DFT results

Compound, Symmetry, System, Functional, Computed band gap [eV], observed
KTe, Pbam, -0.8% (001) biaxial strain, DFT-PBEsol, 0.74, -
ordered PbZnS0.5Te1.5, Pm, -, M06-SX, 1.16, -
In2GaP2Sb, I-4m2, -, DFT-HSE06, 0.78, -
half-Heusler ScAuSn, -, -, GW (G0W0@PBE), 0.16, -
CaVPt2Sn, I-4m2, -, DFT-HSE06, 0.00, -
TbRu2B2, I4/mmm, -1% uniaxial strain along [110], DFT-PBEsol, 0.00, -
Ti6ZnSn, Pm-3, on the lattice of Ti6ZnGa, DFT-PBEsol, 0.00, -
TaV2C3, P4/nmm, -, DFT-r2SCAN, 0.00, -
Sc3AlN, P63/mmc, -, DFT-HSE06, 0.00, -
AlNbO4, F-43m, -, DD-PBE0, 9.17, -
LaScO3, Imma, -, DD-RSH-CAM, 6.71, LaScO3 (Pnma): band gap 6.0 eV (onset of optical conductivity)
ordered Mg0.25Cd0.5Hg0.25Se, P3m1, -, DFT-HSE06, 1.18, -
stannite-type Cu2ZnSiTe4, -, uniaxial strain ε = +1.5% along [110], B3LYP, 1.18, "unstrained Cu2ZnSiTe4 (tetragonal, I-42m): band gap 1.47 eV"
ordered Mg0.25Hg0.25Zn0.5S, R3m, -1.2% (0001) biaxial strain, DFT-PBEsol, 0.87, -
ordered Sc0.25Ga0.25Al0.5N, Pmm2, +1% (001) biaxial strain, DD-RSH-CAM, 4.55, -
WRuIr2, Cmcm, -, DFT-HSE06, 0.00, -
Pt5Rh, P4/mmm, -, HSEsol, 0.00, -
ordered Rb0.5K1.5NaP, P3m1, lattice fixed to that of RbK3Na2As2, LC-ωPBE, 5.02, -
SrMg5As4, P-3m1, on the lattice of SrMg5P4, DFT-r2SCAN, 1.40, -
AuAg3, P-6m2, -, DFT-HSE06, 0.00, -
BeInAlSe4, I-4, -, DFT-HSE06, 2.55, -
CaB2ZrS3O3, P1, -, DFT-HSE06, 3.30, -
BeHgS2, Cm, "biaxially strained by +1.5% in the (001) plane, cell otherwise fixed", DFT-HSE06, 2.03, -
CuPt, P4/mmm, -, HSE12s, 0.00, -
ordered MgGe2Te1.5Se1.5, Cm, -, r²SCANh+SOC, 0.96, -
Ag2WS4, I-42m, -, TASK, 1.63, -
CaCuB, P-6m2, -, DFT (LDA), 0.00, -
HfTi2CN, Imm2, -, DFT-HSE06, 0.00, -
dehydroxylated pyrophyllite (Al2Si4O11), P-1, "+1.5% strain along [010], no Poisson relaxation", DD-r²SCANH, 8.79, -
ordered In0.2Al0.8P0.8Sb0.2, R3m, uniaxial strain ε = +3% along [11-20], M08-HX, 2.65, -
MoGaN2, P3m1, -, DFT-r2SCAN, 0.00, -
CuGaS2, P-4m2, lattice fixed to that of CuGaSe2, DFT-HSE06, 1.12, "unstrained CuGaS2 (chalcopyrite, I-42d): band gap 2.43 eV"